Simulation summary

At the r2SCAN level, MgScNi (110) (P4/mmm, tetragonal) (9.0 Å slab) shows a surface energy σ of 1.22 J/m².
According to HSE06, V4W5 (010) (C2/m, monoclinic) (8.6 Å slab) has an average DOS within approximately ±0.2 eV of the Fermi level of 0.684 states/eV per atom.
At the HSE06 level, a thin (101)-oriented layer of Sc5Cu4Al (slab thickness ca. 13 Å, Miller indices {510} in the underlying cubic lattice, Au substitution at the outermost Cu positions) (remark: doubtful) shows a work function φ of 3.70 eV.
At the BEEF-vdW level, a Rb_Na center in K2Na2SeTe (P4mm, tetragonal) (1 of 8 replaced) shows an energy of substitution of 0.71 eV.
At the r2SCAN level, barium chromate (100) (Pnma, orthorhombic) (9.0 Å slab) shows a computed band gap Eg of 2.79 eV. When bulk BaCrO4 (Pnma) is measured, the band gap is 2.63 eV (powder, UV-visible diffuse reflectance).
At the WC level, a neutral La vacancy (next to 8 La and 4 Y) in La6YAl (P4/mmm) (32-atom cell) shows an average DOS within approximately ±0.4 eV of the Fermi level of 1.435 states/eV per atom.
At the r2SCAN level, a Sb_Ti center in C54-titanium disilicide (1 of 12 replaced) shows a unit-cell edge length a of 4.782 Å, a b lattice parameter of 8.318 Å, a lattice parameter c of 8.661 Å, a doped-site bond distance d_avg, averaged over the 10 nearest neighbours of 2.880 Å and a relative change in volume per atom of 2.873 %.
According to PBEsol, BaSrAl4O8 (P1, triclinic) has an isotropic shear modulus μ (Hill approximation) of 41.57 GPa, a polycrystalline Young's modulus (Hill) of 106.4 GPa, a highest zone-center phonon frequency of the computed cell of 908.3 cm^-1, a νH of 0.280, a polycrystalline longitudinal elastic wave velocity vl of 5.961 km s⁻¹ and an aggregate shear-wave velocity VS of 3.296 km s⁻¹.
At the MACE-MPA-0 (machine-learned potential) level, Sc3Te4 (C2/m, monoclinic) shows a formation energy per atom of -1.29 eV/atom.
According to PBEsol+DMFT, a thin (100)-oriented layer of IrNi4 (slab thickness ca. 8 Å, Miller indices {310} in the underlying cubic lattice, Pt substitution at the outermost Ni positions) has a largest persistent d-electron local moment in the paramagnet of 0.264 Bohr magnetons, a largest unscreened (instantaneous) d-shell local moment of 1.077 Bohr magnetons and a quasiparticle mass renormalization of 1.565.
According to LDA, the (110) surface of PdAl (P213) (13.7 Å film) has a work function φ of 4.75 eV.
According to PBEsol, FeNi5 (Cmmm) (remark: without LO-TO splitting) has a highest-frequency Γ mode without LO–TO splitting of 291 cm^-1.
At the r2SCAN level, a Ni_Cu center in Cu3Sn (P63/mmc, hexagonal) (1 of 18 replaced) shows an average DOS within approximately ±0.4 eV of the Fermi level of 0.288 states/eV per atom.
According to HSE06, Y3Sc7 (100) (C2/m, monoclinic) (8.3 Å slab) has a work function φ of 3.14 eV.
According to r²SCAN+D3(BJ)-ATM, a Ti_V center (site 1 of 2) in MgV2ZrO6 (R3, rhombohedral) (1 of 8 replaced) has a computed largest gap near EF of 0.277 eV and a computed highest occupied to lowest unoccupied eigenvalue gap of 0.161 eV.
According to HSE06, Cd3S2Te (010) (Fdd2, orthorhombic) (12.8 Å slab) has a computed band gap Eg of 2.16 eV.
According to rVV10, Ti2WC2 (R3m) has a formation energy per atom of -0.62 eV/atom.
At the DSH+SOC level, a Rh_Ir center in honeycomb lithium iridate (1 of 6 replaced) shows a computed largest gap near EF of 1.905 eV. Measurements on undoped Li2IrO3 (C2/m) find a band gap of 0.34 eV (optical conductivity onset).
According to PBEsol, the (11-20) surface of Ti2Ru3Sb2 (R3m) (4.4 Å film) (remark: doubtful: the gap is so narrow that the bands may be crossed or inverted) has a computed smallest direct gap of 0.190 eV.
At the HSE06+D3(BJ) level, a 2D sheet of LaTe2S (Cmcm, orthorhombic) (N = 2 layers) (remark: doubtful) shows a work function φ of 4.89 eV.
According to OFR2, Rb3O4F (110) (I4/mmm, tetragonal) (11.4 Å slab) has a work function φ of 3.48 eV.
At the r2SCAN level, Ta3W4Cr (110) (P4/mmm, tetragonal) (4.5 Å slab) shows a mean NN distance of 2.560 Å, a separation of the film's two opposite outermost atomic planes of 2.227 Å and a minimum distance between any two atoms of 2.364 Å.
According to PBEsol, the (001) surface of CaSe2O5 (C2/c) (13.4 Å film) has an electron affinity of 3.28 eV.
According to r²SCAN+D3(BJ), Bi10Se3 (R-3m, rhombohedral) has a unit-cell edge length a of 4.401 Å and a lattice parameter c of 76.18 Å.